DFT results

Compound, Functional, Calculated band gap [eV], lab value
NaCl-type RbH, PBEsol, 2.70, "optical gap 4.91 eV (at an unstated temperature, by optical transmission)"